Computed values

According to r²SCAN, TaGe [Pnma] has an enthalpy of formation of -0.1 eV per atom.
At the r²SCAN level, the (110) facet of PtCa2N2 [I4/mmm] shows a specific surface energy of 0.7 J/m^2.
At the r²SCAN level, the (110) facet of AlGaNiO4 [Imma] shows a specific surface energy of 1.7 J/m^2.
At the r²SCAN+rVV10 level, Zn4Ti [R-3m] shows an enthalpy of formation of -0.1 eV per atom.
According to r²SCAN+D4, thorium nitride iodide (ThNI) [P4/nmm] has a modulus of elasticity in shear of 27 GPa and a modulus of elasticity of 64 GPa.
At the r²SCAN level, Ru2Mo [Cmcm] shows a modulus of elasticity in shear of 149 GPa and a modulus of elasticity of 385 GPa.
According to DD-r²SCANH with spin-orbit coupling, niobium dioxide fluoride (NbO2F) [Cc] has a theoretical E_g of 4.7 eV. Experimentally, NbO2F (alloy, Pm-3m) has a band gap of 3.29 eV (UV-vis diffuse reflectance).
According to r²SCAN, a dilute O solute in Ti3VC4 [Cmmm] has an enthalpy of solution of O substituting for C of -4.23 eV, an enthalpy of solution of O substituting for C at the solubility limit of 0.12 eV and a misfit volume of substitutional oxygen on the carbon sublattice of 0.9 Å³.
At the HSE06+D3 level, aluminium monoselenide (AlSe) [P63/mmc] shows an enthalpy of formation of -0.8 eV per atom.
According to r²SCAN, the (001) facet of Ni2ZrY [P21/m] (spin-restricted) has a workfunction of 2.4 eV.
At the the study of a defect (r²SCAN, against HSE06's band edges) level, interstitial O in rhombohedral perovskite AlBiO3 shows a defect formation energy E_f (E_F at midgap, most favorable chemical potentials) of 3.29 eV and a midgap interstitial formation energy E_form relative to the elemental phase of 2.19 eV.
At the r²SCAN level, Co2Sr3O7 [Ccce] shows a ρ of 5.68 g/cc, an E_hull (compound itself excluded from the hull) of 44 meV atom⁻¹, a crystal binding energy relative to isolated atoms of 5.05 eV per atom and a N(E_F) of 0.23 per eV per atom.